r²SCAN predicts that SrLiSb (space group P63/mmc, No. 194) has an atomic volume of 28 Å³/atom. In the lab, SrLiSb (Pnma) shows a volume of 27.29 Å³/atom (diffraction). HSE06 predicts that Nb2MoW (space group Ama2) has an atomic volume of 17 Å³/atom. MACE-MPA-0 (machine-learned potential) predicts that FeV2 (space group P-3m1, No. 164) has an atomic volume of 12 Å³/atom. HISS gives ordered Sn0.5Ge0.5InN2 (space group I-42m, No. 121) an atomic volume of 15 Å³/atom. r²SCAN predicts that ordered In0.5Ga0.25Al0.25Sb (space group I-4, No. 82) has an atomic volume of 32 Å³/atom. PBEsol gives AgLaMg2F8 (space group I4/mmm, No. 139) an atomic volume of 13 Å³/atom. PBEsol gives NaInW2O8 (space group P-3m1) an atomic volume of 16 Å³/atom. When NaInW2O8 (P2/c) is measured, the volume is 12.27 Å³/atom (diffraction). MACE-MPA-0 (machine-learned potential) predicts that BeCaPH (space group P3m1, No. 156) has an atomic volume of 14 Å³/atom. r2SCAN+D3(BJ)-ATM predicts that ordered AgCl0.75Br0.25 (space group Pm-3m, No. 221) has an atomic volume of 22 Å³/atom. WC predicts that SnCaAg2Cl6 (space group R3, No. 146) has an atomic volume of 26 Å³/atom. PET-OMAD-S (machine-learned potential) gives Cs2NaIrCl6 (space group Fm-3m) (+1.6% uniaxial strain along [110]) an atomic volume of 27 Å³/atom. vdW-DF-cx gives MgZn5O6 (space group P-3m1) (at 6 GPa) an atomic volume of 9 Å³/atom.